First-principles data

At the HSE06+BSE level, SbOBr (P4/nmm) shows a refractive index n at 589 nm with electron-hole interaction of 2.882.
At the HSE06 level, Nb2Sn3Ge (Fdd2) (under uniaxial strain of +2.4% in the [001] direction, other dimensions fixed) shows a calculated electronic band gap of 0.00 eV.
At the PBEsol level, HfMoTa2Si4 (Pmmm) shows an E_form of -0.29 eV atom⁻¹.
At the r²SCAN level, V8Ga4BC3 (R3m) (+1.6% (0001) biaxial strain, out-of-plane dimension fixed) shows a ⟨dNN⟩ of 2.203 angstrom, a shortest Ga nearest-neighbour distance of 2.711 angstrom and a longest Ga bond length in the first coordination shell of 3.226 angstrom.
At the mBEEF level, Mo4CoNi3Si4 (Pm) (in the Ti4CoNi3Si4 lattice) shows an average DOS within approximately ±0.4 eV of the Fermi level of 0.733 states/eV per atom.
At the PBEsol level, PtAg15 (P-6m2) (remark: without LO-TO splitting) shows a highest optical phonon frequency at Γ of 179 cm-1.
At the r²SCAN level, AuAlS2 (P42/m) shows an E_form of -0.80 eV atom⁻¹.
At the HISS level, Ta2Co9Ni (P4/mmm) (remark: doubtful: the cell isn't fully relaxed) shows an atomic volume of 12.5 Å3/atom.
At the r2SCAN+D3(BJ) level, SnZnO2 (P21/m) (at 15 GPa) shows an a of 4.537 angstrom, a lattice constant b of 3.151 angstrom, a cell length c of 7.008 angstrom, a D_calc of 7.203 g cm⁻³, a ⟨dNN⟩ of 2.003 angstrom and a shortest Sn nearest-neighbour distance of 2.059 angstrom.
At the HSE06 level, Ba2FeZnN (P4/mmm) (remark: not the ground state; doubtful) shows an average DOS within approximately ±0.2 eV of the Fermi level of 0.589 states/eV per atom, an isotropic shear modulus μ (Hill approximation) of 29.52 GPa, a Hill-averaged Young's modulus of 75.54 GPa, a C11 of 100.7 GPa, a C12 of 14.63 GPa and a C13 of 19.57 GPa.
According to r2SCAN+D3(BJ), C7H10O5 (P21) has an atomic volume of 8.7 Å3/atom. In the lab, it shows a volume of 9.03 Å³/atom (100 K, diffraction).
At the HSE06 level, hexagonal delafossite ScCuO2 (uniaxially strained by +1.5% along [0001]) shows an atomic volume of 12.9 Å3/atom. When unstrained ScCuO2 (P63/mmc) is measured, the volume is 12.79 Å³/atom (300 K, diffraction).
At the r2SCAN+D3(BJ) level, NaAg2PCl6 (R3) (remark: doubtful) shows an atomic volume of 28.2 Å3/atom.
According to r2SCANh, MgCd3Te4 (P-4m2) has a calculated lowest direct band-gap energy E_dir of 2.149 eV.
According to PBEsol+SOC, Mn2Fe3Al (P4/mmm) has a calculated electronic band gap of 0.00 eV.
At the PBEsol level, CaMgTi4O10 (Amm2) (uniaxially strained by -0.5% along [001]) shows a hole eff. mass (directional harmonic avg.) of 2.261 m0, an energy relative to the unstrained structure of 0.106 meV per atom and a uniaxial stress (tension positive) of -0.491 GPa.